First-principles data

Within optB86b-vdW, Sc2S2Se in Immm is found to have a calculated lowest direct bandgap of 1.563 eV. CsNaLiTaS4 in I-4 (2 GPa) was studied in vdW-DF3-opt2, where its calculated lowest direct bandgap equals 2.541 eV. ScPb2NbO6 in Amm2 was studied in GW (G0W0@PBE), where its calculated lowest direct bandgap equals 4.143 eV. In experiments on ScPb2NbO6 (alloy, Pm-3m), the band gap is 3.2 eV (optical absorption edge). Within DD-r2SCANH, MgHgZn2Te4 in P-4m2 is found to have a calculated lowest direct bandgap of 1.857 eV. Within PBEsol+D3, BaMgO2 in P4/nmm is found to have a calculated lowest direct bandgap of 2.886 eV. Zn3S2Se in Imm2 was studied in hybrid DFT (HSE06), where its calculated lowest direct bandgap equals 2.837 eV. Within DD-r2SCANH, Pt2SeS in Fmmm (-1.5% uniaxial strain along [100]) is found to have a calculated lowest direct bandgap of 0.974 eV. CdZn3S3Se in R3m was studied in hybrid DFT (HSE06), where its calculated lowest direct bandgap equals 2.403 eV and its directionally averaged hole effective mass (harmonic mean) equals 0.383 m₀. LaBiAl2O6 in R3 (+3% biaxial strain in the (0001) plane) was studied in r2SCAN+D4, where its calculated lowest direct bandgap equals 3.786 eV. Within DFT-PBEsol, cotunnite HfO2 in Pnma (-1% uniaxial strain along [010]) is found to have a calculated lowest direct bandgap of 3.172 eV. In experiments on unstrained HfO2 (phase not stated), the smallest direct gap is 5.9 eV. Bi2O2BrI in P4mm was studied in rev-vdW-DF2, where its calculated lowest direct bandgap equals 1.889 eV. KScTe2 in P63/mmc (on the lattice of RbScTe2) was studied in BEEF-vdW, where its calculated lowest direct bandgap equals 1.346 eV.